{"formula": "Ge32 Nb1 Si31", "sg": "P-43m", "xc": "DFT (r2SCAN)", "volume [Å³ per atom]": 21.5}
{"formula": "half-Heusler LiZnN", "lab value": "volume = 9.67 Å³/atom (diffraction)", "xc": "DFT (r2SCAN)", "volume [Å³ per atom]": 9.6}
{"formula": "Sc2PtSi3", "sg": "P21/m", "xc": "DFT (r2SCAN)", "volume [Å³ per atom]": 16.2}
{"formula": "Al9 Ni2 Y3", "sg": "Immm", "xc": "DFT (r2SCAN)", "volume [Å³ per atom]": 18.0}
{"formula": "Cu1 Sn1 Ti1", "sg": "P63mc", "xc": "DFT (r2SCAN)", "volume [Å³ per atom]": 16.8}
{"formula": "Cu8 Ga7 O16 Ru1", "sg": "P1", "xc": "DFT (r2SCAN)", "volume [Å³ per atom]": 11.7}
{"formula": "Al1 Mg1 N1 O1", "sg": "Pca21", "xc": "hybrid DFT (HSE06)", "volume [Å³ per atom]": 11.1}
{"formula": "AgTa3O8", "sg": "P21/c", "xc": "DFT (r2SCAN)", "volume [Å³ per atom]": 12.5}